Calculated properties

## Pb2OFCl [Cmme], +0.8% biaxial strain in the (001) plane
DFT-PBE results
atomic volume: 22 Å³/atom
experiment: unstrained Pb2OFCl (Cmme): volume = 20.55 Å³/atom (diffraction)

## BaMnO2S [P4/mmm]
DFT-PBEsol results
atomic volume: 15 Å³/atom

## monoclinic BaBiO3 [C2/m]
SevenNet-0 (machine-learned potential) results
atomic volume: 17 Å³/atom
experiment: volume = 16.42 Å³/atom (diffraction)

## GeSi2N4 [R3m]
CHGNet 0.3.0 (machine-learned potential) results
atomic volume: 9 Å³/atom

## In2NP [P-4m2]
DFT-r2SCAN results
atomic volume: 20 Å³/atom

## ScGaB2N4 [Amm2], -0.5% uniaxial strain along [010]
PET-MAD-S 1.6 (machine-learned potential) results
atomic volume: 9 Å³/atom

## fluorite-type lutetium dihydride
DFT-r2SCAN results
atomic volume: 10 Å³/atom
experiment: volume = 10.62 Å³/atom (diffraction)

## Sn2PbP2 [P-4m2]
PET-MAD-S 1.6 (machine-learned potential) results
atomic volume: 25 Å³/atom

## ThLa [Pm-3m]
DFT-PBEsol results
atomic volume: 32 Å³/atom

## Au3In [Cmmm]
DFT-PBEsol results
atomic volume: 18 Å³/atom
experiment: Au3In (Pmmn): volume = 17.98 Å³/atom (diffraction)

## CoAgCu2 [C2/m]
EAM (force field) results
atomic volume: 13 Å³/atom

## BaCo9P5 [P63/mmc]
DFT-PBE results
atomic volume: 13 Å³/atom

## ScGa2B3N6 [Cm]
PET-MAD-S 1.6 (machine-learned potential) results
atomic volume: 9 Å³/atom

## MnP-type NiSi [Pnma], at 2 GPa
DFT-PBEsol results
atomic volume: 12 Å³/atom
experiment: NiSi (Pnma) at ambient pressure: volume = 12.15 Å³/atom (diffraction)

## LaAuIn [P-62m]
r2SCAN+SOC results
atomic volume: 25 Å³/atom
experiment: volume = 24.79 Å³/atom (diffraction)

## MoAl5 [P6_322]
TPSS results
atomic volume: 15 Å³/atom
experiment: volume = 15.43 Å³/atom (diffraction)